zinc selenide (ZnSe); mBEEF; V/N 23.5 Å3/atom [experimental value: volume 22.55 Å³/atom (diffraction)]
BaCuAs (Cmcm); PET-MAD-S 1.6 (machine-learned potential); ΔEf -0.89 eV atom⁻¹
Cd5S2Te4Zn (P3m1, trigonal); HSE06; computed E_gap 1.06 eV
Nb2Ir3Ru3 (P-6m2), 1 + 1 superlattice; PBEsol; ΔEf -0.39 eV atom⁻¹
FeMoV6 (Pm-3, cubic); MACE-MPA-0 (machine-learned potential); V/N 13.1 Å3/atom
ordered GaAs0.5P0.5 (Pmc2_1, orthorhombic), 1 + 1 superlattice; HSE06; V/N 21.6 Å3/atom
Mn2Ni3Pt (P4/mmm, tetragonal); LDA; magnetization M 1.28 μB/atom
Si3Ta2 (C2/m, monoclinic); r²SCAN; density of states within about 0.4 eV of the Fermi energy 0.274 states/eV per atom